DFT results

InSbTe3 (space group Cc, no. 9) by PBE → formation energy -0.13 eV per atom
BGaIn4N6 (space group Cm, no. 8) by optB88-vdW (remark: doubtful: it includes the strain energy of another functional's geometry) → formation energy -0.17 eV per atom
TiMo3S8 (space group P-6m2) by rev-vdW-DF2 → formation energy -1.13 eV per atom
ordered Sn0.125Ge0.875 (space group P-43m, no. 215) by PBE → formation energy 0.03 eV per atom
copper lead tin telluride (Cu2PbSnTe5) (space group P3m1, no. 156) by rev-vdW-DF2 → formation energy -0.08 eV per atom
HfTiS4 (space group R-3m) by PBEsol → formation energy -1.18 eV per atom
yttrium aluminum oxide (YAlO3) (space group R3m, no. 160) by r2SCAN (remark: doubtful: it includes the strain energy of another functional's geometry) → formation energy -2.89 eV per atom [experiment: YAlO3 (perovskite, Pnma): formation enthalpy -1813.4 kJ/mol (298 K)]
ruthenium cobalt titanium silicide (RuCoTi2Si8) (space group P2/m, no. 10) by PBE → formation energy -0.35 eV per atom
ordered Ta0.5Nb0.5C (space group P-6m2, no. 187) by r2SCAN (remark: doubtful: it includes the strain energy of another functional's geometry) → formation energy -0.57 eV per atom
Li4RuIrO6 (space group C2) by SevenNet-l3i5 (machine-learned potential) → formation energy -1.44 eV per atom
CMoSnZr (space group Pmm2, no. 25) by PET-OMAD-S (machine-learned potential) → formation energy 0.70 eV per atom
GaAlAs2 (space group P3m1) by PET-OMat-S (machine-learned potential) → formation energy -0.40 eV per atom
HfNbNi2 (space group P4/mmm) by SevenNet-l3i5 (machine-learned potential) → formation energy -0.28 eV per atom
intermetallic Fe3Co2Ni (space group P4/mmm, no. 123) by r2SCAN (remark: doubtful: it includes the strain energy of another functional's geometry) → formation energy -0.13 eV per atom
Zr3TiO8 (space group Pmm2) by SCAN (remark: doubtful: it includes the strain energy of another functional's geometry) → formation energy -3.65 eV per atom
GeHfO4 (space group P2/c, no. 13) by LDA (remark: doubtful: it includes the strain energy of another functional's geometry) → formation energy -2.82 eV per atom
GeO8Si2Sn (space group Imm2, no. 44) by SevenNet-l3i5+D3(BJ) (machine-learned potential) → formation energy -2.13 eV per atom
SeTe2Y2 (space group P-6m2, no. 187) by MACE-MPA-0 (machine-learned potential) → formation energy -1.41 eV per atom
intermetallic CoPt (space group Pm-3m, no. 221) by r2SCAN (remark: doubtful: it includes the strain energy of another functional's geometry) → formation energy -0.01 eV per atom [experiment: CoPt (P4/mmm): formation enthalpy -25 kJ/mol, or -0.13 eV/atom (thermochemical compilation)]
F6GePt (space group R-3m, no. 166) by PBEsol → formation energy -1.51 eV per atom
BaO2STi (space group Pm, no. 6) by PBE → formation energy -2.54 eV per atom
intermetallic NiAl2 (space group Immm, no. 71) by LDA → formation energy -0.41 eV per atom
titanium tin telluride (TiSnTe4) (space group P3m1, no. 156) by PBEsol (remark: doubtful: it includes the strain energy of another functional's geometry) → formation energy -0.35 eV per atom
titanium tantalum carbide (TiTa5C6) (space group P-3m1, no. 164) by PET-OMAD-S (machine-learned potential) → formation energy -0.75 eV per atom